First-principles data

MgCd2Te3 (space group P3m1) by PET-OMat-S (machine-learned potential) → V/N 36 Å3/atom
rock-salt ZnO (space group Fm-3m) by GW (G0W0@PBE) → calculated E_gap 1.9 eV; vs measured: ZnO (hexagonal, P63mc): band gap = 3.3 eV
CuAgBrI (space group R3m) by DFT-PBE → formation energy -0.3 eV atom⁻¹
MgTaO3 (space group Pm-3m) by DFT-PBE → V/N 13 Å3/atom
SnGeBi2Te5 (space group R3m), under biaxial strain of -0.5% in the (0001) plane by rev-vdW-DF2 → lattice constant a 4.330 Å, c lattice constant 54.68 Å, volumetric mass density 6.998 g cm⁻³, average nearest-neighbor distance 3.025 Å, shortest center-to-vertex distance in the Ge coordination polyhedron 2.871 Å, longest Ge–neighbour distance in the first coordination sphere 3.244 Å
low quartz (SiO2), under biaxial strain of +2% in the (0001) plane by PET-OMAD-S (machine-learned potential) → V/N 13 Å3/atom; vs measured: unstrained SiO2 (P3221): volume = 12.56 Å³/atom (298 K, diffraction)
paraguanajuatite (Bi2Se3) by HSE06@PBE → calculated direct band gap 0.517 eV; vs measured: band gap = 0.29 eV
Ge2BiSbTe5 (space group R3m) by DFT (LDA) → V/N 30 Å3/atom
BaCaCu2Si2 (space group Pmm2) by PET-MAD-S 1.6 (machine-learned potential) → V/N 23 Å3/atom
SnGeSi2O8 (space group P1), under biaxial strain of +1.5% in the (001) plane by DFT (r2SCAN) → V/N 17 Å3/atom
RhPtAl2 (space group P4/mmm) by MS2 → calculated E_gap 0.0 eV
ZnCdV2O7 (space group C2), C2 order with 33% unlike pairs by DFT-PBEsol → volumetric mass density 4.512 g cm⁻³, average nearest-neighbor distance 1.781 Å, lattice constant a 10.46 Å, cell length b 8.860 Å, c lattice constant 6.772 Å, angle β between the conventional lattice vectors a and c 113.3 deg
Li2TaNbO6 (space group R3), -4.5% uniaxial strain along [11-20] by hybrid DFT (HSE06) → calculated direct band gap 4.928 eV
ZrSi3C2Ge2 (space group R3m) by rev-vdW-DF2 → V/N 15 Å3/atom
wurtzite GaAs, under biaxial strain of +2.4% in the (0001) plane, other dimensions fixed by GFN1-xTB (tight binding) (remark: without LO-TO splitting) → maximum zone-center phonon frequency (no LO-TO splitting) 199 1/cm; vs measured: GaAs (P63mc): highest zone-centre phonon = 267 cm⁻¹ (nanostructure, Raman scattering at room temperature)
CoNiSi4 (space group P4/mmm), at a pressure of 1.5 GPa by CHGNet 0.3.0 (machine-learned potential) → softest optical mode frequency at q = 0 (negative if unstable) -158.8 1/cm
Bi2O2Se (space group I4/mmm) by MACE-MPA-0+D3(BJ) (machine-learned potential) → V/N 18 Å3/atom; vs measured: volume = 18.49 Å³/atom (diffraction)
Pb2BiNbO6 (space group P4/mmm) by DFT-PBE → volumetric mass density 8.642 g cm⁻³, average nearest-neighbor distance 2.250 Å, lattice constant a 4.281 Å, c lattice constant 8.516 Å, avg. NN distance at the Pb site (12 neighbors) 3.024 Å
WZrS3Se, sheet by DFT-PBE → formation energy -1.0 eV atom⁻¹
WRuO4 (space group Cmmm), under biaxial strain of +2% in the (010) plane by PET-MAD-S 1.6 (machine-learned potential) → energy difference ΔE with respect to the unstrained lattice 14.45 meV atom⁻¹, average in-plane stress (tensile positive) 10.29 GPa
Al4TeSe2S (space group P3m1), in the unit cell of Ga4TeSe2S by PBE+D3(BJ) → calculated E_gap 0.8 eV
TiVO4 (space group Cmmm), -1.6% biaxial strain in the (100) plane by DFT-PBEsol → DOS within ~0.2 eV of EF 0.439 states/eV per atom, spin polarisation near the Fermi level 94.25 %, highest spin magnetic moment among all atomic sites 0.717 μB, energy difference ΔE with respect to the unstrained lattice 10.28 meV atom⁻¹, average in-plane stress (tensile positive) -10.49 GPa
Pt2Co2SiSn3 (space group Pm) by AM05 → calculated E_gap 0.0 eV
ordered Sn0.5Ge0.5O2 (space group P2/c), under biaxial strain of +2% in the (001) plane by WC → V/N 11 Å3/atom
TaZrSi2O8 (space group Amm2), at a pressure of 1.5 GPa by DFT-PBEsol → V/N 11 Å3/atom
AlB3N4 (space group Imm2), at a pressure of 3 GPa by DFT (LDA) → electron effective mass 0.51 m₀
Ca2Cd3Si (space group R-3m) by DFT (r2SCAN) → DOS within ~0.2 eV of EF 0.430 states/eV per atom
PtNi3GeSi3 (space group Pm), under biaxial strain of +1% in the (010) plane by DFT-PBEsol → DOS within ~0.2 eV of EF 0.322 states/eV per atom
ZrSnS4, sheet, +2% uniaxial strain in its plane, at right angles to a shortest lattice vector, other dimensions held by MACE-MPA-0 (machine-learned potential) → energy difference ΔE with respect to the unstrained lattice 3.105 meV atom⁻¹, uniaxial stress (tension positive) 1.197 N/m
ScPb2TaO6 (space group Pmm2) by DFT-PBEsol (remark: doubtful) → directionally averaged hole effective mass (harmonic mean) 0.552 m₀
AlMoCo6 (space group P-6m2), under biaxial strain of -0.8% in the (11-20) plane by SevenNet-l3i5 (machine-learned potential) → V/N 11 Å3/atom
YNbCoAu (space group Amm2), at a pressure of 6 GPa by DFT (r2SCAN) → DOS within ~0.2 eV of EF 0.446 states/eV per atom, avg. Fermi velocity vF 3.839 10⁵ m/s